DFT results

According to r²SCAN+rVV10, monoclinic Cs2Tl3Cl5 [C2/m, No. 12] has a mean atomic volume of 35.7 A^3/atom.
According to r2SCAN, triclinic YMn2S4 [P-1, No. 2] has a n(Y 4d) per atom summed over filled states of 1.8, a n(Mn 3d) per atom summed over filled states of 5.3, a barycentre of the filled part of the Mn 3d band referenced to the valence band edge E_v of -2.76 eV, a n(S 3p) per atom summed over filled states of 4.9 and a barycentre of the filled part of the S 3p band referenced to the valence band edge E_v of -2.44 eV.
At the r2SCAN level, monoclinic Na3Bi2InS6 [C2/m, No. 12] shows an energy separation between the two highest valence bands of 0.24 eV.
At the r2SCAN level, Sc5Rh6In [Immm] shows a n(Sc 3d) per atom summed over filled states of 1.8, a centroid of the occupied Sc 3d PDOS (E_F = 0) of -2.74 eV, a n(Rh 4d) per atom summed over filled states of 8.4, a centroid of the occupied Rh 4d PDOS (E_F = 0) of -2.86 eV, a n(In 5s) per atom summed over filled states of 1.1 and a centroid of the occupied In 5s PDOS (E_F = 0) of -6.76 eV.
Experiment gives CoSbS (Pbca) a Debye temperature of 426 K (orthorhombic Pbca, single crystal, calorimetric, heat capacity). Experiment gives CoSbS (phase not stated) a longitudinal speed of sound of 5878 m/s (ultrasonic) and a transverse speed of sound of 3542 m/s (ultrasonic). At the r2SCAN level, orthorhombic cobalt antimony sulfide (CoSbS) [Pbca, No. 61] shows a bulk-to-shear modulus ratio of 1.33, a longitudinal sound velocity v_L of 5.77 km s⁻¹, a shear wave velocity of 3.53 km s⁻¹, an average sound velocity of 3.90 km s⁻¹, a θ_D of 453 K and a minimum lattice thermal conductivity κ_min of 1.1 W/(m K).
At the r2SCAN level, tetragonal CaCoBN [P4/nmm, No. 129] shows an electric field gradient V_zz at N of -1.96 ×10²¹ V/m², an EFG asymmetry parameter η at the N site of 0.00, a magnitude of the N quadrupole coupling constant of 0.969 MHz and a highest nuclear quadrupole resonance frequency of nitrogen of 0.727 MHz.
According to r2SCAN, monoclinic KAg2IrF8 [P2/m, No. 10] has a PDOS(E_F) of silver 4d orbitals per eV per atom of Ag of 0.31, a PDOS(E_F) of iridium 5d orbitals per eV per atom of Ir of 0.39 and a PDOS(E_F) of fluorine 2p orbitals per eV per atom of F of 0.066.
According to r²SCAN+U, KAgPu2Cl8 [P2/m] has a barycentre of the filled part of the Pu 5f band referenced to the valence band edge E_v of -0.49 eV, a n(Cl 3p) per atom summed over filled states of 5.4 and a barycentre of the filled part of the Cl 3p band referenced to the valence band edge E_v of -2.66 eV.
At the r²SCAN shifted to the HSE06 gap level, monoclinic Rb2ZrCl2F4 [C2/m, No. 12] shows a refractive index at 589 nm at 24° to the c axis of 1.54, a refractive index at 589 nm for light polarized along b of 1.56 and a principal refractive index at 589 nm (20° from a) of 1.63.
According to r²SCAN+rVV10, monoclinic C8H4F3N [P2_1/c, No. 14] has an average Bader volume of C of 9.6 Å³, an average Bader volume of H of 5.9 Å³, an average Bader volume of N of 22.8 Å³ and an average Bader volume of F of 15.2 Å³.
At the r2SCAN level, hexagonal MgInGe [P-62m, No. 189] shows a PDOS(E_F) of indium 5s orbitals per eV per atom of In of 0.19, a PDOS(E_F) of indium 5p orbitals per eV per atom of In of 0.29, a PDOS(E_F) of germanium 4s orbitals per eV per atom of Ge of 0.072 and a PDOS(E_F) of germanium 4p orbitals per eV per atom of Ge of 0.25.
At the HSE06 level, rhombohedral HgAs [R-3m, No. 166] shows a computed band gap of 0.49 eV.
According to r²SCAN+U, tetragonal Sr2NiF6 [P4_2/mnm, No. 136] has an electron band mass of 26.00 m_e.
At the r2SCAN level, monoclinic Ti2V4Fe3C3 [C2/c, No. 15] shows a PDOS(E_F) of titanium 3d orbitals per eV per atom of Ti of 0.69, a PDOS(E_F) of vanadium 3d orbitals per eV per atom of V of 0.69, a PDOS(E_F) of iron 3d orbitals per eV per atom of Fe of 0.54 and a PDOS(E_F) of carbon 2p orbitals per eV per atom of C of 0.071.
At the r2SCAN level, tetragonal Rh5Cu2GaB2 [P4/mbm, No. 127] shows a mean Bader effective charge Q_B of Rh of -0.31 e, a mean Bader effective charge Q_B of Cu of 0.37 e, a mean Bader effective charge Q_B of Ga of 0.53 e and a mean Bader effective charge Q_B of B of 0.15 e.
According to r2SCAN, monoclinic barium pernitride (BaN2) [C2/c, No. 15] has a d ln M/d ln V of 0.48 and a bulk modulus of 56.0 GPa.
According to r2SCAN, orthorhombic Y5In2O2 [Imma, No. 74] has a formation energy of -1.68 eV atom⁻¹.
At the r²SCAN+rVV10 level, orthorhombic Y3BiAs [Pnma, No. 62] shows a density of states at the Fermi energy including spin-orbit interaction of 0.65 per eV per atom.
According to r²SCAN+rVV10, Y2As [Pnma] has an imaginary part of the interband dielectric function at 3 eV of 11 and an imaginary part of the interband dielectric function at 5 eV of 8.2.
At the r2SCAN level, V6Mo5Pd [Immm] shows a computed band gap of 0.00 eV.
At the r2SCAN level, monoclinic Li3Er2BiS6 [C2/m, No. 12] shows a mean atomic volume of 20.5 A^3/atom.
At the r2SCAN level, Cu3Au6Zn2 [P-1] shows a nearest-neighbour Cu–Zn distance of 2.60 Å, a nearest-neighbour Cu–Au distance of 2.64 Å and a nearest-neighbour Au–Zn distance of 2.68 Å.
According to r2SCAN, trigonal SrPtSeO6 [P312, No. 149] has a r2SCAN band gap before spin-orbit correction of 2.68 eV.
According to r2SCAN, YNi4Al [F-43m] has a computed band gap of 0.00 eV.
According to r²SCAN+rVV10, triclinic C10H15N9Zn [P-1, No. 2] has a nearest-neighbour C–H distance of 1.08 Å, a smallest nitrogen–nitrogen separation d_min of 1.16 Å, a nearest-neighbour C–N distance of 1.27 Å and a nearest-neighbour Zn–N distance of 1.98 Å.
At the r²SCAN+rVV10 level, monoclinic C15H13NO [Cc, No. 9] shows a pressure derivative of the band gap of -106 meV/GPa, a computed band-gap deformation potential dE_g/d ln V of 1.26 eV, a computed change in the smallest direct energy gap per unit volumetric strain of 0.64 eV and a bulk modulus of 11.9 GPa.
At the r²SCAN shifted to the HSE06 gap level, Cs4V2O3(SO4)4 [P-1] shows a zero-frequency electronic refractive index of 1.68, an ion-clamped dielectric constant of 2.83, a refractive index at a wavelength of 589 nm of 1.72, an optical birefringence (λ → ∞) of 0.039, a birefringence at a wavelength of 589 nm of 0.043 and a reciprocal dispersive power of 24.
In the lab, C6H18ClN3O7S (P31c) shows a volume of 8.16 Å³/atom (300 K, diffraction). At the r²SCAN+rVV10 level, trigonal C6H18ClN3O7S [P31c, No. 159] shows a mean atomic volume of 7.8 A^3/atom.
At the r2SCAN level, tetragonal Y3Ru2Zn [P4/mmm, No. 123] shows a mean atomic volume of 20.6 A^3/atom.
At the r2SCAN level, monoclinic KAl9O14 [P2_1/c, No. 14] shows a pressure derivative of the band gap of 35.8 meV/GPa, a computed band-gap deformation potential dE_g/d ln V of -5.82 eV, a computed change in the smallest direct energy gap per unit volumetric strain of -5.75 eV and a bulk modulus of 162 GPa.
According to r²SCAN+rVV10, monoclinic C18H6Ag2N14 [P2_1/c, No. 14] has a nearest-neighbour C–H distance of 1.08 Å, a nearest-neighbour C–N distance of 1.16 Å, a smallest nitrogen–nitrogen separation d_min of 1.32 Å, a smallest carbon–carbon separation d_min of 1.38 Å and a nearest-neighbour Ag–N distance of 2.23 Å.
According to r2SCAN, monoclinic PdAgAu4 [C2/m, No. 12] has an average Bader volume of Pd of 15.9 Å³, an average Bader volume of Ag of 15.3 Å³ and an average Bader volume of Au of 17.9 Å³.